Calculated properties

With PBE+U, we obtain for CsMnI3 (P63/mmc) (-2.4% biaxial strain in the (0001) plane) a net magnetization of 0.00 μB/atom.

Calculations on Ga2AlAs3 (P3m1) with LDA yield an atomic volume of 22.1 Å3/atom.

With PBEsol, we obtain for GaSb (P4/mmm) (at 1.5 gigapascals) a calculated bandgap energy of 0.00 eV. In the lab, GaSb (zincblende, F-43m) at ambient pressure shows a band gap of 0.81 eV (4 K).

Calculations on Cu2AlGaO4 (P-3m1) with GW (G₀W₀@PBE) yield a calculated bandgap energy of 2.33 eV. Experiment gives CuAl0.5Ga0.5O2 (alloy, R-3m) a band gap of 2.84 eV (optical absorption).

With PW91, we obtain for NaMnH4 (Cmmm) an electronic DOS in a window of about ±0.2 eV centered on the Fermi energy of 0.198 states/eV per atom, a spin polarization near EF of -70.68 % and a largest local spin magnetic moment μ_spin of 2.867 μ_B.

With LDA (VWN), we obtain for fcc Ru an electronic DOS in a window of about ±0.2 eV centered on the Fermi energy of 1.045 states/eV per atom and a mean Fermi velocity ⟨vF⟩ of 6.985 10⁵ m/s.

With r2SCAN, we obtain for BaSrZr2O6 (Imm2) (remark: doubtful) a hole effective mass mh* harmonically averaged over directions of 2.379 mₑ.

With SCAN, we obtain for NaAlHf2O6 (P4/mmm) (remark: doubtful: it includes the strain energy of another functional's geometry) a formation energy of -2.68 eV/atom.

With LDA, we obtain for w-AlN (-1.5% (0001) biaxial strain, out-of-plane dimension fixed) a calculated Eg (direct) of 4.412 eV. Experimentally, unstrained AlN (2H, P63mc) has a band gap of 6.2 eV (direct).

Calculations on a sheet of PtZrSSe3 with PBEsol yield an a-axis length of 3.680 angstrom, a unit cell dimension b of 6.023 angstrom, a ⟨dNN⟩ of 2.503 angstrom, a vertical distance between the top and bottom atoms of 3.314 angstrom, a shortest Zr–neighbor distance in the first coordination shell of 2.491 angstrom and a distance from Zr to its farthest first-shell neighbor of 2.778 angstrom.

With PET-MAD-S 1.6 (machine-learned potential), we obtain for TiNbSi2 (Pmmm) a formation energy of -0.43 eV/atom.

With LDA, we obtain for TiSiC2 (P3m1) ((11-20) plane strained biaxially by +0.8%) (remark: doubtful: the k-points may have missed a band edge, or a crossing of bands) a calculated bandgap energy of 1.01 eV.